Formula & Space group & System & Theory & Remark & Result & experiment \\
\hline
ordered Sn0.5Ge0.5Se0.5Te0.5 & R3m, No. 160 & - & BEEF-vdW & - & elastic modulus C13 16.92 GPa; elastic modulus C33 24.22 GPa; elastic modulus C44 19.11 GPa; Poisson's ratio (Hill) 0.238; longitudinal sound velocity vl (polycrystalline) 2.963 km/s; speed of sound (shear waves, polycrystal) 1.738 km/s & - \\
Nb6C2O3N & Cm, No. 8 & - & MACE-MPA-0 (machine-learned potential) & doubtful: it relaxed to a cell whose proportions differ from the given one's by over 8% & bulk elastic modulus 217 GPa & - \\
Ca2RuIrGaSi & Pmm2, No. 25 & shear strain of +4.5% between the [010] and [100] directions & PET-MAD-S 1.6 (machine-learned potential) & - & energy relative to the unstrained structure 9.556 meV per atom; shear stress τ 3.253 GPa & - \\
ZrCuSn & P-6m2 & - & hybrid DFT (HSE06) & - & computed band gap Eg 0.00 eV & - \\
PdPtNiSi3 & R3m, No. 160 & - & DFT-PBEsol & without LO-TO splitting & maximum zone-center phonon frequency (no LO-TO splitting) 386 cm⁻¹ & - \\
tetragonal silver gallium sulfide & - & uniaxial strain ∥ [001]: +0.75% & DFT-PBEsol & - & lowest zone-centre optic mode frequency (negative when imaginary) 35.73 cm⁻¹ & - \\
InS (indium monosulfide) & Cmcm, No. 63 & - & HSE12 & - & V/N 22.2 Å³/atom & InS (Pnnm): volume 23.29 Å³/atom (diffraction) \\
RbLaPbF6 & P3 & on the lattice of CsLaPbF6 & DFT-PBEsol & - & total (electronic + ionic) dielectric constant 22.0 & - \\
Sc2S2Te & Immm & - & TASK & - & orientationally averaged effective hole mass (harmonic average) 0.319 m_0 & - \\
ordered MgMnSi0.5Ge0.5 & Imma, No. 74 & - & SevenNet-0 (machine-learned potential) & not the ground state & speed of sound (shear waves, polycrystal) 2.016 km/s; elastic-constant Debye temperature TD 270.6 K & - \\
TaPtZn2 & P4mm, No. 99 & - & r²SCAN+SOC & - & V/N 14.9 Å³/atom & - \\
PdNiIn2 & Fm-3m, No. 225 & - & DFT (LDA) & - & E_f -0.32 eV atom⁻¹ & - \\
ordered AgGaSe0.5S0.5Te & C2, No. 5 & - & hybrid DFT (HSE06) & - & computed min. direct gap 1.438 eV & - \\
Zn2Sc2Zr & I4/mmm, No. 139 & at the lattice parameters of Mg2Sc2Zr & DFT (r2SCAN) & - & ρph(300 K) in the ab plane 70.16 micro-ohm cm; phonon-limited resistivity along the c axis at 300 K 135.2 micro-ohm cm; electron-phonon coupling constant λ 0.797; electron mean free path λ (300 K) 2.369 nm & - \\
BeZnTe2 & R3m, No. 160 & - & MACE-MPA-0 (machine-learned potential) & - & V/N 26.3 Å³/atom & - \\
GaAl6P4As3 & R3m & - & rev-vdW-DF2 & - & orientationally averaged effective hole mass (harmonic average) 0.337 m_0 & - \\
La2Au & Fm-3m, No. 225 & - & hybrid DFT (HSE06) & - & computed band gap Eg 0.00 eV & - \\
RbPS2 & Cc, No. 9 & - & DFT-PBEsol & doubtful & orientationally averaged effective hole mass (harmonic average) 1.469 m_0 & - \\
BaRhIrSi2 & I-4m2, No. 119 & - & DFT-PBEsol & doubtful & ħω_p,c 4.249 eV; c-axis resistivity scaling figure of merit (ρ0λ) 19.68 10⁻¹⁶ Ω m² & - \\
Ca2PI & R-3m & - & DFT-PBEsol & - & V/N 28.6 Å³/atom & volume 29.75 Å³/atom (diffraction) \\
YAu2Al & Fm-3m & - & MS-PBEl & - & V/N 19.5 Å³/atom & - \\
Mg2YSi2 & P4/mmm, No. 123 & - & DFT (r2SCAN) & - & V/N 20.1 Å³/atom & - \\
V4CP2N & P-3m1, No. 164 & - & DFT (r2SCAN) & - & near-Fermi-level density of states (DOS, window half-width ≈ 0.2 eV) 0.571 states/eV per atom & - \\
HfRhP & F-43m, No. 216 & - & mTASK & - & effective mass of electrons 0.30 m_0 & - \\
Sc4SiSe3 & I4/mmm, No. 139 & uniaxial strain ∥ [100]: +1% & PET-OMAD-S (machine-learned potential) & without LO-TO splitting & maximum zone-center phonon frequency (no LO-TO splitting) 366 cm⁻¹ & - \\
Sr2SbBr & I41/amd, No. 141 & - & DSH & - & computed band gap Eg 2.03 eV & - \\
ScAsS3Se & P1, No. 1 & - & MGGAC & - & orientationally averaged effective hole mass (harmonic average) 1.728 m_0 & - \\
YAuGa & P63/mmc & - & HSEsol & - & bulk elastic modulus 101 GPa & - \\
Mg7S2Se2Te3 & C2/m, No. 12 & - & DFT (r2SCAN) & without LO-TO splitting & maximum zone-center phonon frequency (no LO-TO splitting) 304 cm⁻¹ & - \\
Zr3TaC & Pm-3m, No. 221 & - & DFT-PBEsol & - & lowest zone-centre optic mode frequency (negative when imaginary) 121.9 cm⁻¹ & - \\
MgLaZn2Ge2 & P-3m1 & - & SevenNet-l3i5 (machine-learned potential) & - & arithmetic mean of the Voigt and Reuss shear moduli 18.58 GPa; polycrystalline Young's modulus (Hill) 50.54 GPa; elastic modulus C11 109.0 GPa; elastic modulus C12 59.50 GPa; elastic modulus C13 51.45 GPa; elastic modulus C33 54.50 GPa & - \\
Hf6N2O & P-31m & at 7.5 GPa & HISS & - & computed band gap Eg 0.00 eV & - \\